| Crystal | Symmetry | Functional | Volume [Å³ per atom] | lab value |
|---|---|---|---|---|
| ThCu3 | Cmcm | vdW-DF-cx | 16.7 | - |
| AlC4Hf3 | Pm-3m | r2SCAN | 12.0 | - |
| STi | P-6m2 | r2SCAN+rVV10 | 14.7 | STi (R-3m): volume 14.86 Å³/atom (diffraction) |
| Rb2Zn5As4 | Cmcm | r2SCAN+rVV10 | 21.7 | volume 22.12 Å³/atom (173 K, diffraction) |
| trigonal FeGa2S4 | - | r2SCAN+rVV10 | 19.9 | volume 19.91 Å³/atom (diffraction) |
| La2N2S | C2/c | r2SCAN | 19.1 | - |
| PbTe4Y2 | Pnma | HSE06 | 34.2 | - |
| melilite-type Be2GeO7Y2 | - | r2SCAN | 10.9 | volume 10.94 Å³/atom (diffraction) |
| In2Mg2S5 | P-3m1 | rev-vdW-DF2 | 22.5 | - |
| PaOI2 | R3m | r2SCAN+rVV10 | 27.1 | - |
| Au7Pt | Fm-3m | r2SCAN | 17.2 | - |
| Ag6O8Te | R-3 | r2SCAN+rVV10 | 13.4 | - |
| Br6Cs2HgIn | Fm-3m | r2SCAN+rVV10 | 34.8 | - |
| S3SbY | P2_1/m | r2SCAN+D4 | 24.8 | - |
| La2TeI2 | R-3m | optB86b-vdW | 38.1 | - |
| Gd4Mo4O11 | Pbam | r2SCAN | 13.1 | volume 12.93 Å³/atom (293 K, diffraction) |
| CsNO3 | Pmmn | r2SCAN | 17.6 | CsNO3 (P31): volume 18.00 Å³/atom (diffraction) |
| Cs4FeGa3S8 | P1 | r2SCAN | 31.4 | - |
| ThSbTe | P4/nmm | optB86b-vdW | 29.7 | - |
| As2BaO8Zn2 | P2_1/c | r2SCAN | 16.0 | volume 15.90 Å³/atom (diffraction) |
| Al2InPd5 | I4/mmm | r2SCAN | 15.1 | - |
| DyTb6Te8 | Fm-3m | r2SCAN+rVV10 | 30.6 | - |
| CrSnSe3 | R-3 | r2SCAN+rVV10 | 23.9 | - |
| As2BaMgSr | Cmc2_1 | r2SCAN+rVV10 | 30.1 | - |